crystal  symmetry  case  theory  remark  highest phonon wavenumber at q = 0 (without LO–TO splitting) [cm^-1]  lab value
tetragonal CsO$_{2}$  -  (001) in-plane biaxial strain of -3.6%  PBEsol  without LO-TO splitting  1187  unstrained CsO2 (I4/mmm): highest zone-centre phonon 1134 cm⁻¹ (powder, 295 K, Raman)
CdHgTe2  P3m1  +1% biaxial strain in the (0001) plane  Stillinger-Weber (force field)  without LO-TO splitting  196  -
wurtzite GaSb  P6$_{3}$mc  -  PBE  without LO-TO splitting  211  GaSb (zinc blende, F-43m): highest zone-centre phonon 225.6 cm⁻¹ (Raman scattering)
CuZnS2  P3m1  -  PET-MAD-S 1.6 (machine-learned potential)  without LO-TO splitting  322  -
NaCuClI  P4/mmm  -  PET-MAD-S 1.6 (machine-learned potential)  without LO-TO splitting  196  -
ordered Zr$_{0.5}$Hf$_{0.5}$Si  Pm  -  MACE-MPA-0 (machine-learned potential)  without LO-TO splitting  354  -
ordered Sn$_{0.5}$Ge$_{0.5}$O$_{2}$  Cmmm  (001) in-plane biaxial strain of +0.5%  PBEsol  without LO-TO splitting  764  -
KLaZr$_{2}$O$_{6}$  P4/mmm  constrained to the KLaTi$_{2}$O$_{6}$ lattice  PBEsol+U  without LO-TO splitting  1013  -
1T-PtSe$_{2}$  P$\bar{3}$m1  (0001) in-plane biaxial strain of -2%  optB88-vdW  doubtful: it relaxed to a cell whose proportions differ from the given one's by over 8%; without LO-TO splitting  221  -
PbI4  P-43m  -  LDA  without LO-TO splitting  137  -
Ag2SnBr6  Fm-3m  -  PBE  without LO-TO splitting  206  -
ThHg$_{2}$  P6$_{3}$/mmc  -  r2SCAN  without LO-TO splitting  131  -
CsInMo$_{2}$O$_{8}$  P$\bar{3}$m1  -  PBEsol  without LO-TO splitting  964  -
GaAlNP  P3m1  -  PBE  without LO-TO splitting  647  -
CaFe$_{2}$O$_{4}$  I4$_{1}$/amd  -  PET-OMat-S (machine-learned potential)  doubtful: it relaxed to a cell whose proportions differ from the given one's by over 8%; without LO-TO splitting  643  CaFe2O4 (Pnma): highest zone-centre phonon 654 cm⁻¹ (single crystal, 300 K, polarized Raman scattering)
Hf2Zr2CN3  R-3m  -  PET-MAD-S 1.6 (machine-learned potential)  without LO-TO splitting  605  -
Cs$_{2}$AuYI$_{6}$  P4/mmm  -  MACE-MPA-0 (machine-learned potential)  without LO-TO splitting  166  -
cubic TiS2  Fd-3m  -  PBE  without LO-TO splitting  368  -
tausonite (SrTiO$_{3}$)  -  (111) in-plane biaxial strain of -3%  PET-OMAD-S (machine-learned potential)  without LO-TO splitting  597  unstrained SrTiO3 (cubic perovskite, Pm-3m): highest zone-centre phonon 546 cm⁻¹ (earlier experimental reports)
HfTiS4  P-4m2  -  MACE-MPA-0 (machine-learned potential)  without LO-TO splitting  329  -
rock-salt TiN  Fm-3m  -  r2SCAN  without LO-TO splitting  520  -
ordered Mg$_{0.5}$Zn$_{0.5}$O  P$\bar{4}$m2  -  PBE  without LO-TO splitting  517  -
anatase TiO$_{2}$  I4$_{1}$/amd  ε$_{biax}$ = -3% in the (100) plane, all other strains zero  GFN1-xTB (tight binding)  without LO-TO splitting  625  unstrained TiO2 (anatase, I41/amd): highest zone-centre phonon 639 cm⁻¹ (powder, Raman)
ordered Ta$_{0.5}$Nb$_{0.5}$C  R$\bar{3}$m  -  PBEsol  without LO-TO splitting  672  -
B2 CoAl  Pm$\bar{3}$m  (001) in-plane biaxial strain of +1%  CHGNet 0.3.0 (machine-learned potential)  without LO-TO splitting  209  -
NbMnC  Pnc2  -  SevenNet-0 (machine-learned potential)  without LO-TO splitting  693  -
YGaO$_{3}$  C2/m  -  MACE-MPA-0+D3(BJ) (machine-learned potential)  without LO-TO splitting  685  -
GaAl$_{5}$P$_{3}$As$_{3}$  P3m1  (0001) in-plane biaxial strain of +1%  r2SCAN  without LO-TO splitting  461  -
LaScO$_{3}$  P3m1  -  LDA  without LO-TO splitting  591  -
L12 Pd$_{3}$Au  -  (110) in-plane biaxial strain of -1%  PBEsol  without LO-TO splitting  217  -
CdMn$_{2}$Te$_{3}$  P3m1  -  MACE-MPA-0 (machine-learned potential)  without LO-TO splitting  152  -
GeTe  -  two-dimensional crystal  PW91  without LO-TO splitting  182  -